compound, symmetry, case, functional, remark, cell volume per atom [A^3/atom], experiment
PtFe, Pm-3m, -, r²SCAN, not the ground state, 14.2, PtFe (P4/mmm): volume 13.70 Å³/atom (diffraction)
B2 FeSi, -, -, LDA, -, 10.0, -
H12CuSnN2O6, P-1, -3% biaxial strain in the (100) plane, r2SCAN+D3(BJ), -, 7.2, unstrained H12CuSnN2O6 (P-1): volume 7.88 Å³/atom (diffraction)
Ruddlesden–Popper O₇Ru₂Sr₃, "I4/mmm, No. 139", -, PBEsol, -, 12.9, volume 12.96 Å³/atom (diffraction)
GeSbScTe₄, "R3m, No. 160", -2% isotropic strain within the (0001) plane, r2SCAN+rVV10, -, 29.5, -
gray tin (Sn), -, -, PBE, -, 36.8, volume 34.19 Å³/atom (diffraction)
KLiNbO₆Ta, "R3, No. 146", -, PBE, -, 13.0, -
cubic CsPbF3, Pm-3m, -, MACE-MPA-0 (machine-learned potential), -, 23.7, volume 22.12 Å³/atom (diffraction)
NbMo2, P-3m1, -, r²SCAN, -, 16.9, -
F₉Fe₂K₃Li, "P4/mmm, No. 123", -, PBE+U, -, 14.6, -
Hf₄SSe₇, "Cm, No. 8", -2.4% isotropic strain within the (100) plane, PBE+D3(BJ), -, 22.9, -
NiO₄Tl₂V, "Imma, No. 74", -, PBE+U, -, 13.8, -
TiNbN2, P4/mmm, +1% uniaxial strain along [001], PET-OMAD-S (machine-learned potential), -, 10.0, -
C40 Si₂Ta, "P6₄22, No. 181", +3% strain applied along the [11̄00] axis, PET-OMAD-S (machine-learned potential), -, 14.6, unstrained Si2Ta (P6422): volume 14.47 Å³/atom (diffraction)
RuSi, "P6₃/mmc, No. 194", starting from the NiAs-type structure, PBEsol, -, 14.0, -
P₂TaV, "C2, No. 5", +0.5% isotropic strain within the (001) plane, PBEsol, -, 14.5, -